formula & symmetry & system & experiment & method & remark & result \\
\hline
CoCu$_2$Pd$_3$In$_6$ & P2/m & - & - & PET-OMat-S (machine-learned potential) & - & bulk modulus B$_0$ 89 GPa \\
KAgF2 & P-3m1 & - & - & DFT (PBEsol) & - & CBM effective mass 0.56 mₑ \\
Fe$_2$Co$_{21}$B$_6$ & Fm$\bar{3}$m & - & - & MACE-MPA-0 (machine-learned potential) & without LO-TO splitting & highest optical phonon frequency at Γ 577 1/cm \\
CaCO3 & Pnma & +2.4% biaxial strain in the (001) plane & - & PBE+D3 & - & CBM effective mass 1.37 mₑ \\
VIrSi$_2$ & Pmc2$_1$ & - & - & LDA+SOC & doubtful: the average over energy may be far from the value at the Fermi level itself, and can even change the other way & DOS near E$_F$ (about ±0.2 eV) 0.527 states/eV per atom \\
AlLuO3 & C2/m & - & - & MACE-MPA-0+D3(BJ) (machine-learned potential) & - & ΔE$_f$ -3.38 eV per atom \\
ordered Al$_{0.5}$Ga$_{0.5}$N & R$\bar{3}$m & - & - & DFT (PBE) & - & calculated density 5.691 g/cm^3; average nearest-neighbor distance ⟨d$_{NN}$⟩ 2.072 Å; a 2.952 Å; lattice parameter c 14.47 Å; average Al-site bond length (6 nearest neighbors) 2.057 Å \\
AgCu$_2$Ga & P4/mmm & - & - & r²SCAN+D4 & - & DOS near E$_F$ (about ±0.2 eV) 0.250 states/eV per atom; mean Fermi speed 11.03 10⁵ m/s \\
Co3NiCu3In & P-6m2 & - & - & LDA (VWN) & - & DOS near E$_F$ (about ±0.2 eV) 1.059 states/eV per atom; spin polarization near E$_F$ -63.34 %; maximum local spin moment 1.368 μ_B \\
rock-salt VC & Fm-3m & - & volume 9.14 Å³/atom (diffraction) & revPBE & - & mean atomic volume 9.1 Å³/atom \\
barium disulfide & C2/c & +2% biaxial strain in the (001) plane & BaS2 (C2/c): band gap 2.72 eV (nanostructure, diffuse reflectance) & HSE06@PBE & - & calculated energy band gap 2.70 eV \\
Y2AgGa & P4/mmm & at 6 GPa & - & DFT (PBEsol) & without LO-TO splitting & highest optical phonon frequency at Γ 177 1/cm \\
In8PAs6Sb & Pmm2 & - & - & DFT (PBEsol) & - & mean atomic volume 28.6 Å³/atom \\
GeBi$_2$Sb$_2$Te$_7$ & P3m1 & -0.8% biaxial strain in the (0001) plane & - & rev-vdW-DF2 & - & (0001) out-of-plane strain 0.842 % \\
MnFePt$_6$ & P4/mmm & - & - & revTPSS & - & total magnetic moment per atom 1.10 μB/atom \\
ordered Ge$_{0.75}$Si$_{0.25}$O$_2$ & Immm & -1.2% uniaxial strain along [100] & - & DFT (PBE) & - & maximum distance from Si to its first-shell neighbors 1.894 Å; ⟨ε$_⊥$⟩ 0.451 % \\